Simulation summary

Within Boltzmann equation in r²SCAN, B-Ta2O5 (space group C2/c) is found to have a fractional contribution of intermode tunnelling to κph at room temperature from the phonon Boltzmann equation in r2SCAN of 5.00 %, a κL anisotropy (max/min) at room temperature from the r²SCAN phonon BTE of 1.76, a r2SCAN BTE phonon thermal conductivity κph in the direction of poorest heat conduction at room temperature of 6.28 W/(m·K), a mean relative phonon linewidth at room temperature (BTE, r2SCAN) of 1.70 % and a κl,avg (300 K, phonon BTE, r2SCAN) of 9.05 W/(m·K). In the lab, Ta2O5 (phase not stated) shows a thermal conductivity of 0.12 W/(m K) (cross-plane, 0.5-2.0 um sputtered film on silicon).

Within Boltzmann equation in r²SCAN, MgMnTeO6 (space group P312) is found to have a fractional contribution of intermode tunnelling to κph at room temperature from the phonon Boltzmann equation in r2SCAN of 1.54 % and a mean relative phonon linewidth at room temperature (BTE, r2SCAN) of 1.01 %.

Within Boltzmann equation in r²SCAN+rVV10, AuSbTe (space group P212121) is found to have a fractional contribution of intermode tunnelling to κph at room temperature from the phonon Boltzmann equation in r2SCAN of 4.42 %, a κL anisotropy (max/min) at room temperature from the r²SCAN phonon BTE of 6.51, a r2SCAN BTE phonon thermal conductivity κph in the direction of poorest heat conduction at room temperature of 0.36 W/(m·K), a mean relative phonon linewidth at room temperature (BTE, r2SCAN) of 2.13 % and a κl,avg (300 K, phonon BTE, r2SCAN) of 1.53 W/(m·K).

Within Boltzmann equation in r²SCAN, Cs5SiBiAs2 (space group Pnma) is found to have a fractional contribution of intermode tunnelling to κph at room temperature from the phonon Boltzmann equation in r2SCAN of 49.23 %, a κL anisotropy (max/min) at room temperature from the r²SCAN phonon BTE of 1.88, a r2SCAN BTE phonon thermal conductivity κph in the direction of poorest heat conduction at room temperature of 0.15 W/(m·K), a mean relative phonon linewidth at room temperature (BTE, r2SCAN) of 5.95 % and a r²SCAN-calculated mean κph at room temperature of 0.21 W/(m·K).

beta-AlF3 was studied in Boltzmann equation in r²SCAN, where its fractional contribution of intermode tunnelling to κph at room temperature from the phonon Boltzmann equation in r2SCAN equals 8.51 %, its κL anisotropy (max/min) at room temperature from the r²SCAN phonon BTE equals 1.54, its r2SCAN BTE phonon thermal conductivity κph in the direction of poorest heat conduction at room temperature equals 8.71 W/(m·K), its mean relative phonon linewidth at room temperature (BTE, r2SCAN) equals 1.18 % and its r²SCAN-calculated mean κph at room temperature equals 10.7 W/(m·K). Experimentally, AlF3 (phase not stated) has a thermal conductivity of 0.31 W/(m K) (cross-plane, 0.194-0.544 um film on sapphire).

InGeS3 (space group P-31m) was studied in Boltzmann equation in r²SCAN+rVV10, where its fractional contribution of intermode tunnelling to κph at room temperature from the phonon Boltzmann equation in r2SCAN equals 3.05 %, its κL anisotropy (max/min) at room temperature from the r²SCAN phonon BTE equals 3.77, its r2SCAN BTE phonon thermal conductivity κph in the direction of poorest heat conduction at room temperature equals 1.91 W/(m·K), its mean relative phonon linewidth at room temperature (BTE, r2SCAN) equals 2.06 %, its κl,avg (300 K, phonon BTE, r2SCAN) equals 5.44 W/(m·K) and its mean phonon thermal conductivity κph at room temperature and 20 nm grain size calculated using r2SCAN with van der Waals corrections equals 1.7 W/(m·K).

orthorhombic MgSnN2 was studied in Boltzmann equation in r²SCAN+rVV10, where its fractional contribution of intermode tunnelling to κph at room temperature from the phonon Boltzmann equation in r2SCAN equals 0.21 %, its κL anisotropy (max/min) at room temperature from the r²SCAN phonon BTE equals 1.17, its r2SCAN BTE phonon thermal conductivity κph in the direction of poorest heat conduction at room temperature equals 41.98 W/(m·K), its mean relative phonon linewidth at room temperature (BTE, r2SCAN) equals 0.35 % and its average κ_lat (r2SCAN+vdW, 300 K) equals 45.0 W/(m·K).

Within Boltzmann equation in r²SCAN, Mg2W3O8 (space group Cm) is found to have a fractional contribution of intermode tunnelling to κph at room temperature from the phonon Boltzmann equation in r2SCAN of 2.00 %, a κL anisotropy (max/min) at room temperature from the r²SCAN phonon BTE of 2.69, a r2SCAN BTE phonon thermal conductivity κph in the direction of poorest heat conduction at room temperature of 7.19 W/(m·K), a mean relative phonon linewidth at room temperature (BTE, r2SCAN) of 1.20 % and a r²SCAN-calculated mean κph at room temperature of 14.1 W/(m·K).

LaY3Rh3PtSbTe3 (space group P6_3mc) was studied in Boltzmann equation in r²SCAN+rVV10, where its fractional contribution of intermode tunnelling to κph at room temperature from the phonon Boltzmann equation in r2SCAN equals 6.46 % and its mean relative phonon linewidth at room temperature (BTE, r2SCAN) equals 1.22 %.

Sr2Bi2O5 (space group Pnma) was studied in Boltzmann equation in r²SCAN, where its fractional contribution of intermode tunnelling to κph at room temperature from the phonon Boltzmann equation in r2SCAN equals 9.52 %, its κL anisotropy (max/min) at room temperature from the r²SCAN phonon BTE equals 2.12, its smallest principal value of the lattice thermal conductivity tensor at room temperature calculated with the r²SCAN functional equals 1.80 W/(m·K), its mean relative phonon linewidth at room temperature (BTE, r2SCAN) equals 3.04 % and its κl,avg (300 K, phonon BTE, r2SCAN) equals 2.98 W/(m·K).

Within Boltzmann equation in r²SCAN, MgPtO3 (space group P2_1/c) is found to have a fractional contribution of intermode tunnelling to κph at room temperature from the phonon Boltzmann equation in r2SCAN of 1.58 %, a κL anisotropy (max/min) at room temperature from the r²SCAN phonon BTE of 1.52, a r2SCAN BTE phonon thermal conductivity κph in the direction of poorest heat conduction at room temperature of 13.07 W/(m·K), a mean relative phonon linewidth at room temperature (BTE, r2SCAN) of 0.88 % and a r²SCAN-calculated mean κph at room temperature of 16.0 W/(m·K).

Within Boltzmann equation in r²SCAN, Ge3Si2O(PO4)6 (space group P-31c) is found to have a fractional contribution of intermode tunnelling to κph at room temperature from the phonon Boltzmann equation in r2SCAN of 33.28 %, a mean relative phonon linewidth at room temperature (BTE, r2SCAN) of 2.70 % and a r²SCAN-calculated mean κph at room temperature of 2.47 W/(m·K).

wadsleyite (Mg2SiO4) (space group Imma) was studied in Boltzmann equation in r²SCAN, where its fractional contribution of intermode tunnelling to κph at room temperature from the phonon Boltzmann equation in r2SCAN equals 4.00 %, its κL anisotropy (max/min) at room temperature from the r²SCAN phonon BTE equals 1.37, its r2SCAN BTE phonon thermal conductivity κph in the direction of poorest heat conduction at room temperature equals 17.80 W/(m·K), its mean relative phonon linewidth at room temperature (BTE, r2SCAN) equals 0.80 % and its r²SCAN-calculated mean κph at room temperature equals 20.28 W/(m·K). In the lab, Mg2SiO4 (forsterite, Pnma) shows a thermal conductivity of 3.3 W/(m K) (ceramic).

MgSc2O4 (space group Fd-3m) was studied in Boltzmann equation in r²SCAN, where its fractional contribution of intermode tunnelling to κph at room temperature from the phonon Boltzmann equation in r2SCAN equals 3.08 %, its κL anisotropy (max/min) at room temperature from the r²SCAN phonon BTE equals 1.00, its r2SCAN BTE phonon thermal conductivity κph in the direction of poorest heat conduction at room temperature equals 23.13 W/(m·K), its mean relative phonon linewidth at room temperature (BTE, r2SCAN) equals 1.13 % and its κl,avg (300 K, phonon BTE, r2SCAN) equals 23.13 W/(m·K).

trirutile Bi2MgO6 was studied in Boltzmann equation in r²SCAN, where its fractional contribution of intermode tunnelling to κph at room temperature from the phonon Boltzmann equation in r2SCAN equals 1.83 %, its ratio of the largest to the smallest principal lattice thermal conductivity at room temperature calculated with r2SCAN equals 1, its smallest principal value of the lattice thermal conductivity tensor at room temperature calculated with the r²SCAN functional equals 13.26 W/(m·K), its mean relative phonon linewidth at room temperature (r2SCAN) equals 1.2 % and its κl,avg (300 K, phonon BTE, r2SCAN) equals 13.44 W/(m·K).

Within Boltzmann equation in r²SCAN, Pt2HfO6 (space group Pmn2_1) is found to have a fractional contribution of intermode tunnelling to κph at room temperature from the phonon Boltzmann equation in r2SCAN of 1.30 %, a κL anisotropy (max/min) at room temperature from the r²SCAN phonon BTE of 2.65, a r2SCAN BTE phonon thermal conductivity κph in the direction of poorest heat conduction at room temperature of 17.16 W/(m·K), a mean relative phonon linewidth at room temperature (BTE, r2SCAN) of 0.79 % and a κl,avg (300 K, phonon BTE, r2SCAN) of 27.99 W/(m·K).

ordered Hf0.75Zr0.25O2 (space group I-42m) was studied in Boltzmann equation in r²SCAN, where its fractional contribution of intermode tunnelling to κph at room temperature from the phonon Boltzmann equation in r2SCAN equals 26.00 %, its κL anisotropy (max/min) at room temperature from the r²SCAN phonon BTE equals 1.14, its r2SCAN BTE phonon thermal conductivity κph in the direction of poorest heat conduction at room temperature equals 2.87 W/(m·K), its mean relative phonon linewidth at room temperature (BTE, r2SCAN) equals 7.30 % and its r²SCAN-calculated mean κph at room temperature equals 3.1 W/(m·K).

rocksalt YN (space group Fm-3m) was studied in Boltzmann equation in r²SCAN, where its fractional contribution of intermode tunnelling to κph at room temperature from the phonon Boltzmann equation in r2SCAN equals 0.74 %, its κL anisotropy (max/min) at room temperature from the r²SCAN phonon BTE equals 1.00, its r2SCAN BTE phonon thermal conductivity κph in the direction of poorest heat conduction at room temperature equals 21.22 W/(m·K), its mean relative phonon linewidth at room temperature (BTE, r2SCAN) equals 1.77 % and its r²SCAN-calculated mean κph at room temperature equals 21.2 W/(m·K).

Li2CuVSe2S2 (space group Cmm2) was studied in Boltzmann equation in r²SCAN, where its fractional contribution of intermode tunnelling to κph at room temperature from the phonon Boltzmann equation in r2SCAN equals 2.20 %, its ratio of the largest to the smallest principal lattice thermal conductivity at room temperature calculated with r2SCAN equals 5.2, its smallest principal value of the lattice thermal conductivity tensor at room temperature calculated with the r²SCAN functional equals 1.98 W/(m·K), its mean relative phonon linewidth at room temperature (r2SCAN) equals 2.6 % and its κl,avg (300 K, phonon BTE, r2SCAN) equals 4.77 W/(m·K).

ZnSb2 (space group I4_1/amd) was studied in Boltzmann equation in r²SCAN, where its fractional contribution of intermode tunnelling to κph at room temperature from the phonon Boltzmann equation in r2SCAN equals 1.05 % and its mean relative phonon linewidth at room temperature (BTE, r2SCAN) equals 0.88 %.

Cu2BeGeTe4 (space group I-4) was studied in Boltzmann equation in r²SCAN+rVV10, where its fractional contribution of intermode tunnelling to κph at room temperature from the phonon Boltzmann equation in r2SCAN equals 0.47 %, its κL anisotropy (max/min) at room temperature from the r²SCAN phonon BTE equals 1.09, its r2SCAN BTE phonon thermal conductivity κph in the direction of poorest heat conduction at room temperature equals 11.86 W/(m·K), its mean relative phonon linewidth at room temperature (BTE, r2SCAN) equals 0.97 % and its κl,avg (300 K, phonon BTE, r2SCAN) equals 12.57 W/(m·K).

monoclinic As2Se3 was studied in Boltzmann equation in r²SCAN+rVV10, where its fractional contribution of intermode tunnelling to κph at room temperature from the phonon Boltzmann equation in r2SCAN equals 4.42 %, its κL anisotropy (max/min) at room temperature from the r²SCAN phonon BTE equals 4.79, its r2SCAN BTE phonon thermal conductivity κph in the direction of poorest heat conduction at room temperature equals 0.69 W/(m·K), its mean relative phonon linewidth at room temperature (BTE, r2SCAN) equals 1.19 % and its average κ_lat (r2SCAN+vdW, 300 K) equals 1.9 W/(m·K). When As2Se3 (phase not stated) is measured, the thermal conductivity is 1.4 W/(m K) (298 K).

Dy2O2S (space group P-3m1) was studied in Boltzmann equation in r²SCAN, where its fractional contribution of intermode tunnelling to κph at room temperature from the phonon Boltzmann equation in r2SCAN equals 1.00 %, its κL anisotropy (max/min) at room temperature from the r²SCAN phonon BTE equals 1.48, its smallest principal value of the lattice thermal conductivity tensor at room temperature calculated with the r²SCAN functional equals 12.1 W/(m·K), its mean relative phonon linewidth at room temperature (BTE, r2SCAN) equals 1.10 % and its κl,avg (300 K, phonon BTE, r2SCAN) equals 15.88 W/(m·K).

Cs2Se2S (space group Pmc2_1) was studied in Boltzmann equation in r²SCAN, where its fractional contribution of intermode tunnelling to κph at room temperature from the phonon Boltzmann equation in r2SCAN equals 28.00 %, its κL anisotropy (max/min) at room temperature from the r²SCAN phonon BTE equals 1.21, its r2SCAN BTE phonon thermal conductivity κph in the direction of poorest heat conduction at room temperature equals 0.34 W/(m·K), its mean relative phonon linewidth at room temperature (BTE, r2SCAN) equals 6.80 % and its r²SCAN-calculated mean κph at room temperature equals 0.38 W/(m·K).

Within Boltzmann equation in r²SCAN, Al3CrS6 (space group R3) is found to have a fractional contribution of intermode tunnelling to κph at room temperature from the phonon Boltzmann equation in r2SCAN of 5.05 % and a mean relative phonon linewidth at room temperature (BTE, r2SCAN) of 1.39 %.

Within Boltzmann equation in r²SCAN+rVV10, Bi2SeS2 (space group R3m) is found to have a fractional contribution of intermode tunnelling to κph at room temperature from the phonon Boltzmann equation in r2SCAN of 8.99 %, a κL anisotropy (max/min) at room temperature from the r²SCAN phonon BTE of 3.15, a r2SCAN BTE phonon thermal conductivity κph in the direction of poorest heat conduction at room temperature of 0.91 W/(m·K), a mean relative phonon linewidth at room temperature (BTE, r2SCAN) of 4.37 % and a κl,avg (300 K, phonon BTE, r2SCAN) of 2.22 W/(m·K). Experimentally, Bi2SeS2 (Pnma) has a thermal conductivity of 0.87 W/(m K) (polycrystal, 99% dense, 295 K, less the electrons' part, laser flash).

Cd2Sn2SbP3 (space group C2) was studied in Boltzmann equation in r²SCAN+rVV10, where its fractional contribution of intermode tunnelling to κph at room temperature from the phonon Boltzmann equation in r2SCAN equals 0.55 %, its r2SCAN+rVV10 anisotropy ratio (max/min) of the lattice thermal conductivity at room temperature equals 1.2, its lattice thermal conductivity along the least conductive direction at room temperature (dispersion-corrected r2SCAN) equals 7.62 W/(m·K), its mean relative phonon linewidth at room temperature (dispersion-corrected r2SCAN) equals 0.8 % and its κl,avg (300 K, phonon BTE, r2SCAN) equals 8.38 W/(m·K).

YTa2NbO6 (space group Ama2) was studied in Boltzmann equation in r²SCAN, where its fractional contribution of intermode tunnelling to κph at room temperature from the phonon Boltzmann equation in r2SCAN equals 0.77 %, its κL anisotropy (max/min) at room temperature from the r²SCAN phonon BTE equals 3.23, its r2SCAN BTE phonon thermal conductivity κph in the direction of poorest heat conduction at room temperature equals 9.08 W/(m·K), its mean relative phonon linewidth at room temperature (BTE, r2SCAN) equals 0.45 % and its r²SCAN-calculated mean κph at room temperature equals 22.4 W/(m·K).

Within Boltzmann equation in r²SCAN, sillimanite (Al2SiO5) is found to have a fractional contribution of intermode tunnelling to κph at room temperature from the phonon Boltzmann equation in r2SCAN of 4.18 %, a κL anisotropy (max/min) at room temperature from the r²SCAN phonon BTE of 2.18, a r2SCAN BTE phonon thermal conductivity κph in the direction of poorest heat conduction at room temperature of 13.64 W/(m·K), a mean relative phonon linewidth at room temperature (r2SCAN) of 0.8 % and a κl,avg (300 K, phonon BTE, r2SCAN) of 19.23 W/(m·K). Measurements on Al2SiO5 (Pnma) find a thermal conductivity of 9.08 W/(m K) (sillimanite, 298 K, natural).

Ca6GeO8 (space group Fm-3m) was studied in Boltzmann equation in r²SCAN, where its fractional contribution of intermode tunnelling to κph at room temperature from the phonon Boltzmann equation in r2SCAN equals 6.08 %, its κL anisotropy (max/min) at room temperature from the r²SCAN phonon BTE equals 1.00, its r2SCAN BTE phonon thermal conductivity κph in the direction of poorest heat conduction at room temperature equals 8.71 W/(m·K), its mean relative phonon linewidth at room temperature (BTE, r2SCAN) equals 1.93 % and its r²SCAN-calculated mean κph at room temperature equals 8.7 W/(m·K).

Co3RhSn3Ge3Te6 (space group R3) was studied in Boltzmann equation in r²SCAN, where its fractional contribution of intermode tunnelling to κph at room temperature from the phonon Boltzmann equation in r2SCAN equals 3.20 %, its κL anisotropy (max/min) at room temperature from the r²SCAN phonon BTE equals 1.08, its r2SCAN BTE phonon thermal conductivity κph in the direction of poorest heat conduction at room temperature equals 4.88 W/(m·K), its mean relative phonon linewidth at room temperature (BTE, r2SCAN) equals 0.58 % and its κl,avg (300 K, phonon BTE, r2SCAN) equals 5.01 W/(m·K).

wolframite-type ScNbO4 (space group P2/c) was studied in Boltzmann equation in r²SCAN, where its fractional contribution of intermode tunnelling to κph at room temperature from the phonon Boltzmann equation in r2SCAN equals 6.06 %, its κL anisotropy (max/min) at room temperature from the r²SCAN phonon BTE equals 1.84, its r2SCAN BTE phonon thermal conductivity κph in the direction of poorest heat conduction at room temperature equals 5.70 W/(m·K), its mean relative phonon linewidth at room temperature (BTE, r2SCAN) equals 1.87 %, its κl,avg (300 K, phonon BTE, r2SCAN) equals 8.31 W/(m·K) and its average lattice thermal conductivity at room temperature for a grain size of 20 nm (r2SCAN) equals 4.2 W/(m·K).